First-principles data

Compound, Space group, System, Functional, Remark, Result, measured
Ba2MgAl7, P-4m2, -, PBEsol, doubtful, density of states within about 0.2 eV of the Fermi energy 0.284 states/eV per atom, -
rhombohedral ZrAs (zirconium monoarsenide), R3m, -, r²SCAN, -, volume per atom 20.5 Å³/atom, ZrAs (P63/mmc): volume = 20.16 Å³/atom (diffraction)
B19 IrW, -, -0.75% biaxial strain in the (010) plane, vdW-DF2, -, lowest zone-center optical phonon frequency (negative if imaginary) 82.82 cm-1, -
KNaAu2Te2, Amm2, -, PBEsol, doubtful: it relaxed to a cell whose proportions differ from the given one's by over 8%, volume per atom 32.0 Å³/atom, -